DFT results

rev-vdW-DF2 predicts that PtTe (R-3m) (strained +2.25% in shear between [11-20] and [1-100]) has a density of states within about 0.2 eV of the Fermi energy of 0.482 states/eV per atom, a Fermi-surface average of v_F of 7.869 10⁵ m/s, a strain energy of 1.349 meV/atom and a tangential stress of 0.824 GPa.
HSE06+D3 gives C5FeO5 (C2/c) (at a pressure of 0.5 GPa) a longest C–X distance (X = first-shell neighbor) of 1.146 Å and a relative change in volume ΔV/V_0 of -4.920 %.
r²SCAN gives C3H9Br2ITe (C2/c) (remark: doubtful) an electron effective mass m* of 5.67 m0.
PET-OMat-S (machine-learned potential) predicts that Ag5CoAl4 (P4/mmm) has a lowest q = 0 optical phonon frequency ν_opt (minus sign if imaginary) of 39.56 cm^-1.
HSE gives K2NaFeBr6 (Fm-3m) (remark: not the ground state) a heat of formation of -1.43 eV per atom.
MACE-MPA-0 (machine-learned potential) predicts that MnFe9CoPt (I4/mmm) (I4/mmm chemical order, 100% hetero-pairs) has a volume per atom of 12.2 Å3/atom.
r²SCAN predicts that TlBr2I (P6_3/mmc) has a harmonic mean of the directional hole effective masses of 1.781 m0, a c11 of 9.65 GPa, a c12 of 8.33 GPa, a c13 of 12.77 GPa and a c33 of 25.23 GPa.
r2SCAN+rVV10 gives VPdS2 (P-6m2) a density of states within about 0.2 eV of the Fermi energy of 0.566 states/eV per atom and a Fermi-surface average of v_F of 3.066 10⁵ m/s.
GGA-PBEsol predicts that Ag3In2 (Fddd) has a volume per atom of 19.4 Å3/atom.
rev-vdW-DF2 gives AgNCO (Pm) a heat of formation of 0.38 eV per atom.
HSE predicts that V3Cr3Ge2 (R32) has a volume per atom of 12.2 Å3/atom.
HSE predicts that ZrRuFeSn (P4/nmm) has a calculated band gap of 1.09 eV.
PET-OMat-S (machine-learned potential) gives TaCoSi (Pnma) a volume per atom of 13.3 Å3/atom.
GGA-PBEsol gives Mo3Ru3Ga2 (R3m) a calculated band gap of 0.00 eV.
GGA-PBEsol predicts that Ti2Ag3Al3 (Pmmm) (on the lattice of Ti2Zn3Al3) has a density of states within about 0.2 eV of the Fermi energy of 0.690 states/eV per atom.
PET-OMAD-S (machine-learned potential) predicts that ordered Mg0.25Cd0.25Hg0.5S (Pmm2) has a VRH shear modulus G of 16.12 GPa, a Young's modulus E in the Hill approximation of 44.26 GPa, a Poisson's ratio (Hill) of 0.373, a longitudinal sound velocity v_l (polycrystalline) of 3.747 km/s, an isotropic aggregate V_S of 1.686 km/s and a Θ_D (elastic) of 195.2 K.
rSCAN gives ordered Zr0.75Ti0.25As (P3m1) a density of states within about 0.2 eV of the Fermi energy of 0.354 states/eV per atom.
r²SCAN gives ThZrTiO6 (Cm) ([100] axis strained uniaxially by -1.6%) (remark: doubtful) an electron effective mass m* of 3.79 m0.
r²SCAN predicts that ordered SnSe0.5Te0.5 (P4/mmm) has a lowest q = 0 optical phonon frequency ν_opt (minus sign if imaginary) of -79.40 cm^-1.
WC predicts that SnAg3Au3In5 (P3m1) (remark: doubtful) has a density of states within about 0.4 eV of the Fermi energy of 0.417 states/eV per atom.
rigid-ion Morse (force field) predicts that Sc2O3 (Pbca) ((100)-plane biaxial strain: +2.4%) has a volume per atom of 11.9 Å3/atom. As measured, unstrained Sc2O3 (Ia-3) has a volume of 11.80 Å³/atom (diffraction).
r²SCAN predicts that CoNiPt2 (P-6m2) (remark: doubtful: two programs disagree under PBEsol) has a density of states within about 0.2 eV of the Fermi energy of 0.982 states/eV per atom.
GGA-PBEsol gives TiSSe (I2_12_12_1) ([010] axis strained uniaxially by -1%) (remark: without LO-TO splitting) a top zone-centre optical mode of 419 cm^-1.
r2SCAN+rVV10 predicts that TiW2NiSi4 (Pm) (+2.4% uniaxial deformation along [010], cell otherwise fixed) has a density of states within about 0.2 eV of the Fermi energy of 0.621 states/eV per atom, a strain energy of 6.232 meV/atom and a uniaxial stress (+ tensile, − compressive) of 5.931 GPa.